DFT results

PBEsol+D3 gives a substitutional Al impurity at the Si site (Al(Si)) in silica (SiO2) [P6322, #182] (1-in-12 replacement) (remark: doubtful: the cell's symmetry or starting geometry may have kept it from a lower structure) a largest single-site spin moment (m_max) of 0.173 Bohr magnetons. r²SCAN+rVV10 gives GeCrTe3 [R-3, #148] a largest single-site spin moment (m_max) of 3.264 Bohr magnetons. Measurements on GeCrTe3 (R-3) find an ordered moment of 3 μB (layered van der Waals crystal, ferromagnetic, single crystal, for Cr, 10 K, magnetization). DFT-PBE gives a substitutional N impurity at the O site (N(O)) (site 3 of 3) in tantalum pentoxide (Ta2O5) [Cmmm, #65] (N doping level: 20%) (remark: doubtful) a largest single-site spin moment (m_max) of 0.505 Bohr magnetons. DFT (LDA) gives BiSbMnFeO6 [R3, #146] a largest single-site spin moment (m_max) of 3.632 Bohr magnetons. PBE+D3(BJ) gives a sheet of VF4 [P21/c] (2 layers) a largest single-site spin moment (m_max) of 0.977 Bohr magnetons. r²SCAN+rVV10 predicts that a two-dimensional crystal of TiCrI6 [R3, #146] (1-layer) has a largest single-site spin moment (m_max) of 3.144 Bohr magnetons. SCAN predicts that cubic spinel cadmium chromite has a largest single-site spin moment (m_max) of 2.886 Bohr magnetons. DFT-PBE predicts that a substitutional P impurity at the O site (P(O)) (next to 2 Al and 1 Sn) in Ga2Al2SnO8 [C2/m, #12] (P doping level: 4.17%) has a largest single-site spin moment (m_max) of 0.352 Bohr magnetons.